Simulation summary

zircon-type LuVO4 (I41/amd), (100) surface, 7.0 Å film / HISS+SOC / calculated Eg (direct) 5.679 eV [expt.: bulk LuVO4 (I41/amd): band gap = 3.79 eV (normal-incidence reflectance maximum)]
HgZn₄S₃Se₂(010) slab (Imm2, orthorhombic), 7.9 Å film / DFT-HSE06 / calculated Eg (direct) 2.473 eV